Simulation summary

Calculations on Cu2ScAlO4 (P-3m1) with DFT (PBE) (remark: doubtful) yield an orientationally averaged effective hole mass (harmonic average) of 1.167 m₀.
With DFT (PBEsol), we obtain for N6Nb5Zr (#155) (biaxially strained by +4.5% in the (10-10) plane) an E_strain of 81.16 meV atom⁻¹ and a mean in-plane stress σ_∥ (positive = tensile) of 25.59 GPa.
With DFT (PBE), we obtain for NbRuN2 (P-6) a density of states N(E) averaged over approximately E_F ± 0.4 eV of 0.628 states/eV per atom.
With DFT (PBEsol), we obtain for α-H2LiN (#82) (shear strain of +0.75% between the [001] and [110] directions) (remark: doubtful) an orientationally averaged effective hole mass (harmonic average) of 4.054 m₀.
With DFT (PBE), we obtain for HfSi (#65) a volume per atom of 18 Å³ per atom. Measurements on HfSi (Pnma) find a volume of 16.97 Å³/atom (diffraction).
Calculations on O3RuSr (#140) (uniaxial strain ε = -2.4% along [100]) with DFT (PBEsol) yield a volume per atom of 12 Å³ per atom. In the lab, unstrained O3RuSr (Pnma) shows a volume of 12.08 Å³/atom (diffraction).
Calculations on cinnabar-type HgSe with BLYP yield a volume per atom of 30 Å³ per atom. In experiments on HgSe (F-43m), the volume is 28.07 Å³/atom (diffraction).
With DFT (PBE), we obtain for TaNb3N4 (Pmm2) a bulk modulus of 319 GPa.